DFT results

We ran GGA-PBE on FeO in C2/m and found that its calculated band gap is 0.00 eV.

We ran GGA-PBE on quadruple perovskite CaMn3V4O12 and found that its magnetic moment is 0.95 μB/atom.

We ran SevenNet-l3i5 (machine-learned potential) on LiAlSi in P4/nmm and found that its elastic constant C44 is 14.93 GPa, its Poisson's ratio (Hill average) is 0.305, its longitudinal speed of sound in a polycrystal is 5.436 km/s, its transverse speed of sound in a polycrystal is 2.878 km/s and its elastic Debye temperature is 365.6 K.

When Li4Cu2GeSb in P-4m2 (+1.2% biaxial strain in the (100) plane) is calculated with GGA-PBE, the lattice constant c is 6.305 Å, the density is 4.885 g/cm³, the mean distance to the nearest neighbour is 2.628 Å, the shortest distance from Ge to its first shell of neighbours is 2.583 Å, the longest distance from Ge to its first shell of neighbours is 2.619 Å and the strain normal to the (100) plane is -0.421 %.

When YGa3 in Pm-3m is calculated with r²SCAN, the volume is 19.1 Å³/atom.

When NbFeC in Pmma is calculated with GGA-PBE, the largest spin moment on one atom is 1.190 μB.

When Ba2ZrPbO6 in P4/mmm (+2% uniaxial strain parallel to [110]) is calculated with WC, the calculated smallest direct gap is 0.793 eV.

We ran GGA-PBEsol on SiS2 in P6222 and found that its volume is 26.0 Å³/atom. In experiments on SiS2 (I-42d), the volume is 21.34 Å³/atom (diffraction).

When In4AsN3 in P-43m (+1.5% uniaxial strain parallel to [001]) is calculated with GFN1-xTB (tight binding), the energy relative to the unstrained cell is 0.653 meV/atom and the uniaxial stress, positive in tension is 0.738 GPa.

We ran LDA on Ta2Nb2AsBi3 in C2 (+2% (001) biaxial strain, out-of-plane dimension fixed) and found that its density of states within about 0.2 eV of the Fermi level is 0.298 states/eV per atom and its mean in-plane stress, positive in tension is 6.228 GPa.

When Ta3Al5 in P4/mmm is calculated with PET-OMAD-S (machine-learned potential), the bulk modulus is 138 GPa.

We ran r²SCAN on SnC in P63mc (+3% biaxial strain in the (0001) plane) and found that its electron effective mass is 0.07 m_e.

When VIrSi in F-43m is calculated with LDA, the shear modulus (Hill average) is 80.93 GPa, the Young's modulus (Hill average) is 216.8 GPa, the elastic constant C11 is 306.1 GPa, the elastic constant C12 is 185.2 GPa, the elastic constant C44 is 98.41 GPa and the Poisson's ratio (Hill average) is 0.340.

When MgCu5O6 in Cm is calculated with GGA-PBE, the density is 5.148 g/cm³, the mean distance to the nearest neighbour is 1.955 Å, the lattice constant a is 11.94 Å, the lattice constant b is 3.231 Å, the lattice constant c is 7.662 Å and the β of the conventional cell is 107.1 °.

When Li2ZnO2 in P21/c is calculated with vdW-DF-cx, the calculated band gap is 2.26 eV.

We ran r²SCAN on HfNb2N3 in P4/mmm (under an applied pressure of 3 GPa) and found that its density of states within about 0.4 eV of the Fermi level is 0.429 states/eV per atom.